Calculations on Zn3AsICl2 [Pm, No. 6] with r2SCAN+rVV10 yield a net magnetization of 0.00 μB per atom. With r2SCAN, we obtain for MgCo2SiC [Cmcm, No. 63] a mass density of 5.13 g/cm^3, a formation energy with respect to competing phases of 142 meV per atom, a cohesive energy Ec of 4.76 eV per atom and a Fermi-level density of states of 0.37 per eV per atom. Calculations on the (001) surface of TaRhTe4 [Pmn21] with learned potential, on a structure that it relaxed and DFT didn't yield a MLIP adsorption energy of O (MLIP-relaxed structure, no DFT relaxation) of 1.89 eV, a MLIP adsorption energy of CO at the MLIP-relaxed geometry, without DFT relaxation of -0.12 eV and an adsorption energy difference (O minus CO) from a machine-learning interatomic potential at its own optimized geometry without DFT reoptimization of 2.00 eV. Calculations on Cs6LaSc(AsO4)4 [C2/m, No. 12] with PBE0 yield an average volume per atom of 19.0 Å^3/atom. With r2SCAN+rVV10, we obtain for the (0001) surface of CaSnO3 [R-3] (against: InP) an ionization energy (IE) calculated with a semilocal XC functional of 4.46 eV and a CBM depth below vacuum (semi-local functional) of 0.67 eV. In experiments on CaSnO3 (Pnma), the ionisation energy is 8.207 eV (film, 17 nm, in situ UPS). With r2SCAN, we obtain for the (110) surface of MgAu2 intermetallic [I4/mmm, No. 139] a surface energy γ of 0.78 J/m². Calculations on YTaON2 [Cc, No. 9] with HSE06 yield a net magnetization of 0.00 μB per atom. Calculations on the (001) surface of platinum aluminum phosphide (Pt5AlP) [P4/mmm, No. 123] with r2SCAN yield a work function Φ of 5.55 eV. With r2SCAN+rVV10, we obtain for lutetium indium selenide (Lu3InSe6) [R-3, No. 148] a net magnetization of 0.00 μB per atom. With r2SCAN, we obtain for SrCu5 intermetallic [Cmcm, No. 63] a mass density of 6.93 g/cm^3, a cohesive energy Ec of 3.55 eV per atom and a Fermi-level density of states of 0.331 per eV per atom. Calculations on BaGa4 intermetallic [I4/mmm, No. 139] with PBE yield an average volume per atom of 23.1 Å^3/atom. Measurements on it find a volume of 22.48 Å³/atom (diffraction). Calculations on Al38Ga9B1N48:Ge at a strain of −2% with HSE (32% exact exchange) yield an energy referenced to the fully relaxed bulk binaries of 83 meV per cation. With r2SCAN+rVV10, we obtain for the (001) surface of thorium phosphide (ThP2) [P4/nmm, No. 129] (remark: perhaps lowered by a distortion) a surface energy γ of 0.99 J/m². With r2SCAN, we obtain for Sr6YSc(BO3)6 [R-3, No. 148] an average volume per atom of 12.6 Å^3/atom. Measurements on it find a volume of 12.62 Å³/atom (diffraction). With HSE06+D3, we obtain for ordered ZnPSe0.5S2.5 [P-1, No. 2] an average volume per atom of 19.3 Å^3/atom. Calculations on ordered Cs0.5Na0.5Pd2As2 [C2/m, No. 12] with r2SCAN yield a heat of formation of -0.51 eV per atom.